Calculated properties

PBEsol+D3(BJ)-ATM run on cesium tantalum fluoride (CsTaF3) in Pm-3m finished: elastic modulus C11 = 158.9 GPa, elastic modulus C12 = 54.83 GPa, elastic modulus C44 = -10.01 GPa
r2SCAN+SOC run on Mg2AuZn3 intermetallic in R-3m finished: calculated energy band gap = 0.0 eV
DFT-HSE06 run on ytterbium palladium silicide (YbPd2Si2) in I4/mmm finished: average volume per atom = 17 Å3/atom
PBEsol on HSE06 bands + SOC run on zinc blende CdS, under uniaxial strain of -1% in the [001] direction finished: electron mobility averaged over all directions at 300 K = 413.8 cm2/V·s, electron mobility along the stress direction at 300 K = 411.2 cm2/V·s, average electron mobility perpendicular to the stress at 300 K = 415.1 cm2/V·s, μ_p at 300 K (isotropic average) = 31.42 cm2/V·s, hole mobility along the stress direction at 300 K = 33.91 cm2/V·s, average μ_h normal to the stress axis at 300 K = 30.18 cm2/V·s [experiment: unstrained CdS (sphalerite, F-43m): electron mobility = 20 cm²/(V s); unstrained CdS (wurtzite, P63mc): hole mobility = 50 cm²/(V s) (300 K)]
BEEF-vdW run on magnesium beryllium copper fluoride (MgBeCu2F8) in P-1 finished: calculated energy band gap = 0.5 eV
PET-OMat-S (machine-learned potential) run on Ti3SeS in Cmcm finished: average volume per atom = 19 Å3/atom
DFT-PBEsol run on Cr6AlGa2C3 in C2/m finished: mean density of states in a window of roughly ±0.4 eV centred on E_F = 0.903 states/eV per atom, DOS spin polarization near E_F = -3.39 %, G_VRH = 80.86 GPa, Hill-averaged Young's modulus = 212.1 GPa, maximum phonon frequency at Γ (simulation cell) = 741.3 1/cm, maximum local spin moment = 0.589 μB
PET-OMat-S (machine-learned potential) run on Ni5Sn intermetallic in C2/m (remark: without LO-TO splitting) finished: top zone-centre optical mode = 278 1/cm
DFT-HSE06 run on Ti2PdPtGe2 in P-4m2 finished: average volume per atom = 17 Å3/atom
HSEsol run on MnGa intermetallic in P2_13 finished: net magnetic moment μ = 1.9 Bohr magnetons per atom
DFT-PBEsol run on NbGa intermetallic in Cmcm, (010) plane strained biaxially by -1.5% finished: average volume per atom = 16 Å3/atom
DFT-PBEsol run on Ca2MnSeO6 in I4/m (remark: not the ground state) finished: average volume per atom = 11 Å3/atom
WC run on VRu2 intermetallic in Immm finished: mean density of states in a window of roughly ±0.2 eV centred on E_F = 1.418 states/eV per atom, average Fermi velocity = 3.220 10⁵ m/s
DFT-HSE06 run on Cd8S6SeTe in R3m finished: calculated energy band gap = 0.5 eV
TPSS run on CsNO2 in Cm finished: calculated E_g^dir = 2.935 eV
DFT-r2SCAN run on Bi4Te4SeS in P2/m, on the lattice of Sn4Te4SeS finished: calculated E_g^dir = 0.334 eV
DFT-r2SCAN run on Mg2Pb3S4Se in R3m finished: ΔE_f = -0.9 eV/atom
DFT (LDA) run on Ga2Al2As2PSb in P2 (remark: without LO-TO splitting) finished: top zone-centre optical mode = 396 1/cm
PET-MAD-S 1.6 (machine-learned potential) run on RhBiSe in P213, on the lattice of RhSbSe (remark: without LO-TO splitting) finished: top zone-centre optical mode = 243 1/cm
BLYP run on Mg2GeSe4 in Fd-3m, at p = 4.5 GPa finished: average volume per atom = 23 Å3/atom
PET-OMAD-S (machine-learned potential) run on CaAg2Au3 intermetallic in R3m finished: K_0 = 103 GPa
PET-OMAD-S+D3(BJ) (machine-learned potential) run on InS in P-6m2 finished: average volume per atom = 25 Å3/atom [experiment: InS (Pnnm): volume = 23.29 Å³/atom (diffraction)]
DFT-PBEsol run on hafnium platinum thallium antimonide (Hf2Pt2TlSb) in I-42d (remark: doubtful) finished: average electronic part of the relative permittivity = 18.26, mean κ_lat (T = 300 K) = 7.909 W/(m K), κ_L perpendicular to c at 300 K = 8.069 W/(m K), κ_L,c(300 K) = 7.589 W/(m K), isotropic average of the lattice thermal conductivity tensor at 300 K in the absence of isotopic disorder = 7.939 W/(m K), orientationally averaged refractive index in the long-wavelength limit = 4.273
CHGNet 0.3.0 (machine-learned potential) run on Be in P6_3/mmc, +3.6% shear, axes [0001] and [11-20] finished: E_strain = 0.805 meV/atom, shear stress τ = 0.820 GPa
rigid-ion Morse (force field) run on magnesium nickel oxide (MgNiO2) in Pmmm, under uniaxial strain of -3% in the [001] direction finished: average volume per atom = 9 Å3/atom
DFT-HSE06 run on BaSiTe3 in C2/m finished: calculated E_g^dir = 1.701 eV
DFT-PBEsol run on titanium aluminum nitride (TiAlN2) in P4/mmm finished: K_0 = 274 GPa
MACE-MPA-0+D3(BJ) (machine-learned potential) run on ScAuSe2 in P-3m1 (remark: doubtful: the cell is unstable against strain in DFT) finished: elastic modulus C11 = 108.0 GPa, elastic modulus C12 = 80.63 GPa, elastic modulus C13 = 76.13 GPa, elastic modulus C33 = 144.4 GPa, elastic modulus C44 = -15.79 GPa
DFT-r2SCAN run on VPdNi2Ge2 in P4mm, at 15 GPa finished: lowest ω_opt(Γ) (< 0 if imaginary) = 110.5 1/cm
DFT-PBEsol run on lutetium sulfide (LuS2) in C2/m (remark: without LO-TO splitting) finished: top zone-centre optical mode = 509 1/cm
DFT-PBEsol run on lithium hafnium iodide (Li2HfI6) in R-3 finished: direction-averaged hole mass m_h (harmonic mean) = 0.655 m_0
PET-OMat-S (machine-learned potential) run on copper lithium iodide (Cu4LiI5) in R-3m finished: average volume per atom = 24 Å3/atom